Simulation summary

With PBE+U, we obtain for Mg2CoF6 [No. 163] a lattice constant a of 5.139 Å and a lattice constant c of 8.928 Å.
With DFT-PBEsol, we obtain for KCuTiN2 [No. 115] (-0.5% equibiaxial strain in (001)) a hole mass (harmonic mean over directions) of 1.575 m_e, an energy relative to the unstrained cell of 0.922 meV/atom and a mean in-plane stress, positive in tension of -1.368 GPa.
With DFT (LDA), we obtain for Rb2AuInBr6 [No. 225] a formation energy of -1.38 eV per atom.
Calculations on trirutile Fe2TeO6 (AFM, alternating (100) planes) with DFT-PBEsol yield a volume of 10.6 Å³ per atom. Experimentally, Fe2TeO6 (P42/mnm) has a volume of 10.71 Å³/atom (diffraction).
Calculations on Pb3HfF10 [No. 47] with BLYP (remark: doubtful) yield a hole mass (harmonic mean over directions) of 1.797 m_e.
With AM05, we obtain for Fe9CoPd2 [No. 123] (+1.5% equibiaxial strain in (001)) a density of states within about 0.4 eV of the Fermi level of 0.811 states/eV per atom, a spin polarisation near the Fermi level of -51.54 % and a largest spin moment on one atom of 2.861 μB.
With PET-OMat-S (machine-learned potential), we obtain for ordered CdSe0.5Te0.5 [No. 156] (+1.5% equibiaxial strain in (0001)) a volume of 33.7 Å³ per atom.
With DFT-PBE, we obtain for Y2Ti2O3S3 [No. 115] (at 5 GPa) a net magnetic moment of 0.10 μB per atom.